First-principles data

Formula  Space group  Case  Theory  Remark  Result  expt.
zirconium vanadium carbide ZrV2C  Cmcm, No. 63  at the lattice parameters of NbV2C  r2SCAN+SOC  -  electronic density of states near the Fermi level (within about 0.2 eV) 0.672 states/eV per atom  -
Ni2In-type CaF2  -  -  AM05  doubtful: it includes the strain energy of another functional's geometry  E_f -3.67 eV/atom  CaF2 (fluorite, Fm-3m): formation enthalpy = -1215 kJ/mol, or -4.198 eV/atom (298 K)
intermetallic Sc2ZnCdSn2  Amm2, No. 38  -  HSEsol  -  volume 20.6 Å³/atom  -
TiNi6Si4  P-6m2  -  r2SCAN+rVV10  -  E_f -0.60 eV/atom  -
CsRbAuF6  Cm  +1% biaxial strain in the (010) plane  r²SCAN  -  volume 18.3 Å³/atom  -
gold lead antimonide AuPbSb  F-43m, No. 216  -  GGA-PBEsol  without LO-TO splitting  highest-frequency Γ mode without LO–TO splitting 90 cm⁻¹  -
intermetallic Ni4Zn3Al  I4/mmm, No. 139  -  SevenNet-0 (machine-learned potential)  -  volume 12.1 Å³/atom  -
Sn2Ge2SSe3  R3m, No. 160  uniaxially strained by +1.5% along [11-20], zero transverse strain  SCAN+rVV10  -  calculated electronic band gap 0.31 eV  -
niobium molybdenum oxide Nb2MoO8  P1, No. 1  (001) biaxial strain, ε = +0.8%  SevenNet-l3i5 (machine-learned potential)  -  volume 14.9 Å³/atom  -
Y6AlGaCN  F-43m, No. 216  -  r²SCAN  -  crystallographic density Dx 4.891 g cm⁻³; average nearest-neighbor distance 2.601 Å; a 9.623 Å; average distance from N to its 6 nearest neighbors 2.399 Å; average distance from C to its 6 nearest neighbors 2.412 Å  -
intermetallic NiCuIn4  I422, No. 97  -  r2SCAN+rVV10  doubtful  electronic density of states near the Fermi level (within about 0.2 eV) 0.426 states/eV per atom  -
indium gallium aluminum arsenide In2GaAlAs4  P-4m2, No. 115  -  GGA-PBEsol  -  E_f -0.26 eV/atom  -
cubic perovskite KMgF3  -  -  PET-OMAD-S (machine-learned potential)  -  Poisson's ratio (Voigt–Reuss–Hill average) 0.237; polycrystalline longitudinal sound velocity 6.512 km s⁻¹; transverse sound velocity vt of the polycrystalline aggregate 3.824 km s⁻¹; Debye temperature derived from elastic moduli 540.6 K  Poisson's ratio = 0.234 (perovskite, single crystal, 298 K, Hill average of single-crystal constants, ultrasonic pulse), longitudinal speed of sound = 6.669 km/s (cubic perovskite, 293 K, Hill average of single-crystal elastic constants, ultrasonic pulse), transverse speed of sound = 3.938 km/s (perovskite, single crystal, 298 K, Hill average of single-crystal constants, ultrasonic pulse), Debye temperature = 556.5 K (cubic perovskite, 293 K, from elastic constants, from room-temperature elastic constants, Hill average, ultrasonic pulse)
IrAgCuAl  F-43m  -  r²SCAN  -  volume 14.0 Å³/atom  -
scandium bismuth oxide ScBiO3  Cc, No. 9  +3% (100) biaxial strain, out-of-plane dimension fixed  HSE  -  calculated electronic band gap 4.00 eV  -
TaNb2VN4  P3m1  -  GGA-PBEsol  without LO-TO splitting  highest-frequency Γ mode without LO–TO splitting 635 cm⁻¹  -
TiTaMo6  Amm2  -  SevenNet-0 (machine-learned potential)  -  E_f -0.21 eV/atom  -
Sn5GeSi4C2  Cm, No. 8  -  HSE  -  volume 21.6 Å³/atom  -
lithium tin arsenide LiSnAs  P63mc, No. 186  -  WC  -  electronic density of states near the Fermi level (within about 0.2 eV) 0.248 states/eV per atom  -
cadmium mercury zinc telluride CdHg2ZnTe4  R3m, No. 160  -  DFT-LDA  -  E_f -0.25 eV/atom  -
intermetallic TiRh5  Cmmm, No. 65  under 15 GPa  optB88-vdW  -  calculated electronic band gap 0.00 eV  -
C15 TaV2  Fd-3m, No. 227  (111) biaxial strain, ε = -0.8%  PET-MAD-S 1.6 (machine-learned potential)  -  volume 14.8 Å³/atom  unstrained TaV2 (Fd-3m): volume = 15.29 Å³/atom (diffraction)
Ti4MoPd  P4/mmm  -  r²SCAN  -  ρλ along the c-axis 20.18 10⁻¹⁶ Ω m²  -
RbCu3O2  P-3m1  -  MACE-MPA-0 (machine-learned potential)  without LO-TO splitting  highest-frequency Γ mode without LO–TO splitting 576 cm⁻¹  -